Pt5Si2 (platinum silicide) (space group I4/m) | r²SCAN | ΔEf: -0.69 eV atom⁻¹
Ti3Fe8Al intermetallic (space group P3m1) | r²SCAN | ΔEf: -0.20 eV atom⁻¹
CoCuO7P2 (space group P1) | r2SCAN+U | theoretical band gap: 1.32 eV
Li2MnF4 (lithium manganese fluoride) (space group I4/mmm) | PBE | ΔEf: -2.62 eV atom⁻¹
KCrVF6 (potassium chromium vanadium fluoride) (space group Cmc21) | r2SCAN+U | volumetric mass density: 3.14 g cm⁻³ | formation energy ΔEcp relative to the most competing phases: 58 meV/atom
Ba2Cl2P2Zr (space group R-3m), spin polarisation off | PBE | volumetric mass density: 3.80 g cm⁻³ | cohesive energy per atom: 4.47 eV atom⁻¹
Pt2MnAl intermetallic (space group P4/mmm) | r2SCAN with spin-orbit coupling in second variation | μ_orb of the most magnetic atom (r2SCAN): 0.013 μB
CdMoO3(SeO3) (space group P21) | r2SCAN+rVV10 | ΔEf: -1.54 eV atom⁻¹
Sr2FeRuO6 (strontium iron ruthenium oxide) (space group Fm-3m) | r2SCAN+U | magnetic moment: 0.00 μB/atom
Mn2TiO6 (manganese titanium oxide) (space group P1) | r2SCAN+rVV10 | theoretical band gap: 1.55 eV
Ge3I5La6 (space group C2/m) | r2SCAN+rVV10 | magnetic moment: 0.00 μB/atom
C2F2Lu3Tb (space group R3m) | r²SCAN | volumetric mass density: 9.19 g cm⁻³ | density of states at the Fermi level: 0.212 per eV per atom
BSi2Zr6 (space group P-62m) | a learned potential, on a structure that the potential relaxed and DFT didn't | equilibrium volume V0 from ML force field relaxation only (no DFT relaxation): 18.44 A^3/atom | MLIP formation energy (MLIP-relaxed structure, no DFT relaxation): -0.650 eV atom⁻¹ | energy relative to competing phases from a machine-learning potential, on a geometry optimized with the potential but not with DFT: 68 meV/atom
PtCuGa intermetallic (space group Pnma) | r²SCAN | volumetric mass density: 13.21 g cm⁻³ | cohesive energy per atom: 4.58 eV atom⁻¹ | density of states at the Fermi level: 0.30 per eV per atom
LaMn2B2 (space group I4/mmm) | r²SCAN | volume: 14.6 A^3/atom
Ba2IrTaS6 (barium iridium tantalum sulfide) (space group P-3m1) | HSE06 | theoretical min. direct gap: 1.81 eV
MgPS4Tl (space group I222) | r2SCAN+rVV10 | wavenumber of the strongest IR band: 390 cm-1 | IR intensity of the strongest mode: 769 km/mol per formula unit | volume-normalised total infrared band strength: 13.06 km/mol per Å³ | strongest IR peak intensity normalized to the sum of all IR intensities: 33 % | highest Γ-point phonon frequency without LO–TO splitting: 537 cm-1
SrCu4Sn2 intermetallic (space group I4/mcm) | PBE | volume: 19.1 A^3/atom
copper hydroxyfluoride (space group Pc) | r2SCAN+rVV10 | volume: 8.9 A^3/atom [measured: Cu(OH)F (P21/c): volume = 9.87 Å³/atom (diffraction)]
dichlorine trioxide (space group P212121) | r2SCAN+D4 | magnetic moment: 0.00 μB/atom
NaAgFe2O4 (sodium silver iron oxide) (space group P-3m1) | r2SCAN+U | theoretical band gap: 1.82 eV
Cs4BiBr3 (cesium bismuth bromide) (space group C2/m) | r2SCAN, of the electrons alone, at long wavelengths | RI: 2.008 | Δn: 0.354
TbRu2Ge2 (terbium ruthenium germanide) (space group I4/mmm) | PBE (remark: 4f moments left out) | magnetic moment: 0.00 μB/atom
Na4Ca5Mn2Te9 (sodium calcium manganese telluride) (space group I4/mmm) | r²SCAN | magnetic moment: 0.00 μB/atom
GeO8P2Zn (space group C2/m) | HSE06 | theoretical band gap: 5.24 eV
Li14N5 (lithium nitride) (space group C2) | a learned potential, on a structure that the potential relaxed and DFT didn't | equilibrium volume V0 from ML force field relaxation only (no DFT relaxation): 11.58 A^3/atom | MLIP formation energy (MLIP-relaxed structure, no DFT relaxation): -0.383 eV atom⁻¹ | energy relative to competing phases from a machine-learning potential, on a geometry optimized with the potential but not with DFT: 57 meV/atom
AuBaBrO2 (space group Ama2) | r2SCAN+rVV10 | ΔEf: -1.37 eV atom⁻¹
Ca2VO4 (space group Cmce), j: 0.32, double counting: following, kelvin: 600 | PBEsol+DMFT at 600 K with J = 0.32 eV | smaller of the magnetic-ion shares of the valence and conduction band edge states in DMFT, taken as 0 when no gap exists or a wide band sets it: 0.0 %
Hf6NP2 (space group C2/m) | r²SCAN | theoretical band gap: 0.00 eV
MgZnTi2O6 (magnesium zinc titanium oxide) (space group R3) | r²SCAN | ΔEf: -2.92 eV atom⁻¹
kesterite copper zinc germanium selenide | HSEsol | theoretical min. direct gap: 1.17 eV | volumetric mass density: 5.66 g cm⁻³ | formation energy ΔEcp relative to the most competing phases: -13 meV/atom [measured: band gap = 1.38 eV (powder, diffuse reflectance); Cu2ZnGeSe4 (tetragonal): density = 5.52 g/cm³ (calculated from X-ray cell)]
FeCo3 intermetallic (space group Fm-3m) | PBE | magnetic moment: 1.99 μB/atom